crystal  symmetry  case  functional  remark  result  expt.
Cd₃Zn₄Te₇  R3m  -  r2SCAN meta-GGA  -  directional harmonic mean hole mass ⟨1/m_h*⟩⁻¹ 0.274 m₀  -
PtZnAg₂  P4mm  on the lattice of PtAuAg2  r2SCAN+SOC  -  computed E_gap 0.00 eV  -
ordered Rb₀.₅Li₀.₅I  Immm  -  vdW-DF  -  electron effective mass 0.33 m₀  -
HgIn2Te4  P-42m  -  DFT (PBEsol)  -  mean atomic volume 34.6 Å3/atom  HgIn2Te4 (I-4): volume = 33.81 Å³/atom (diffraction)
V4SnTe8  F-43m  -  r2SCAN meta-GGA  doubtful  formation energy -0.47 eV atom⁻¹  -
NaAcSbH  P6̄m2  +1% uniaxial strain along [0001]  SevenNet-l3i5+D3(BJ) (machine-learned potential)  without LO-TO splitting  highest-frequency Γ mode without LO–TO splitting 828 cm⁻¹  -
Ag₂HgSnTeSe₃  Cm  -  PET-OMat-S (machine-learned potential)  -  B_0 40 GPa  -
Ba₂AuIn₃  Cm  at 8 GPa  MS0  -  D(E) averaged from about 0.2 eV below to about 0.2 eV above E_F 0.624 states/eV per atom  -
IrAg7  Fm-3m  -  DFT-LDA  -  mean atomic volume 15.8 Å3/atom  -
TaNiGa  F4̄3m  -  PET-OMat-S (machine-learned potential)  -  B_0 162 GPa  -
AlB₂N₃  P6₃mc  at 12 GPa  DFT (PBEsol)  -  mean atomic volume 7.1 Å3/atom  -
BaMnSO  P21/m  -  HSE06 hybrid DFT  -  avg. NN distance at the Mn site (2 neighbors) 1.987 angstrom  -
Al₄PAsSb₂  Amm2  -  DFT (PBEsol)  -  electron effective mass 0.17 m₀  -
In₂LuAlSe₂S₄  P1  -  DFT (PBEsol)  -  static ε_r 20.4  -
AgCuAl₂Se₄  I4̄2m  -  vdW-DF-cx  without LO-TO splitting  highest-frequency Γ mode without LO–TO splitting 385 cm⁻¹  -
MgSc2Ir  P4/mmm  -  DFT (PBEsol)  -  mean atomic volume 19.9 Å3/atom  -
Pb₅HgSe₃Te₃  P3m1  -  PBEsol0  without LO-TO splitting  highest-frequency Γ mode without LO–TO splitting 146 cm⁻¹  -
MoRu₂  P6̄m2  -  WC  -  D(E) averaged from about 0.2 eV below to about 0.2 eV above E_F 0.920 states/eV per atom  -
Ca₂LaTaO₆  R3̄  -1.6% biaxial strain in the (0001) plane  HSE06 hybrid DFT  -  computed E_gap 5.32 eV  -
stannite Cu₂CdSnSe₄  I4̄2m  -  r2SCAN+D3(BJ)+SOC  -  formation energy -0.43 eV atom⁻¹  -
Mg3ZrTi2N6  C2/m  -  r2SCAN meta-GGA  doubtful  electron effective mass 0.44 m₀  -
Pt7Mg  Fm-3m  -  r2SCAN meta-GGA  -  electrical resistivity at 300 K 10.8 μΩ-cm  -
SrAgGa₃  Fmm2  -  r2SCAN meta-GGA  -  a 6.145 angstrom; b lattice parameter 6.161 angstrom; unit-cell edge length c 11.26 angstrom; ρ 6.304 g cm⁻³; nearest-neighbor distance averaged over all atoms 2.767 angstrom; mean nearest-neighbour (NN) distance of strontium for a coordination number of 16 3.450 angstrom  -
B3AsPSb  Cm  -  DFT-LDA  -  ΔH_mix relative to B₃As₂Sb (Imm2) and B₃P₂Sb (Imm2) 2.389 meV atom⁻¹  -
rhombohedral As₂Te₃  -  -1.5% uniaxial strain along [0001]  rVV10  -  E_strain 0.694 meV atom⁻¹; σ (uniaxial, tension positive) -0.526 GPa  -
SrGdO₄  Cm  -  PBEsol+SOC  -  largest local magnetic moment (spin contribution) 6.694 μB; largest orbital moment magnitude on any atom 0.003 μB  -
WNi₄  I4/mmm  on the lattice of WRh4  LAK  -  net spin moment 0.64 Bohr magnetons per atom  -
NaTaOCl₄  C2  -  MACE-MPA-0+D3(BJ) (machine-learned potential)  -  shear modulus (VRH average) 11.89 GPa; isotropic Young's modulus in the Voigt–Reuss–Hill (VRH) scheme 30.69 GPa; Poisson's ratio (Hill) 0.291  -
Ga2Al2As3Sb  C2  -3% biaxial strain in the (001) plane  DFT (PBEsol)  -  lowest optical phonon frequency at Γ (imaginary shown as negative) 65.00 cm⁻¹  -
Cd3Be2SSe4  R3m  -  DFT (PBEsol)  -  directional harmonic mean hole mass ⟨1/m_h*⟩⁻¹ 0.334 m₀  -
NiPt₂  I4/mmm  -  DFT (PBEsol)  -  net spin moment 0.46 Bohr magnetons per atom  -
CsRbCa₂Sb₂  P4mm  -  r2SCAN+SOC  -  formation energy -1.01 eV atom⁻¹  -